Calculated properties

[DFT-PBEsol] RuCo3La2Ge4 [P-4m2]: volume per atom = 17.1 Å³ per atom
[DFT-PBEsol] InS [Pnnm] (remark: doubtful: it relaxed to a cell whose proportions differ from the given one's by over 8%): volume per atom = 23.0 Å³ per atom [experimental value: volume = 23.29 Å³/atom (diffraction)]
[DFT-r2SCAN] GaScRbF7 [Amm2]: volume per atom = 13.5 Å³ per atom
[DFT-r2SCAN] NiMo2 [I4/mcm], +0.8% equibiaxial strain in (001): volume per atom = 14.1 Å³ per atom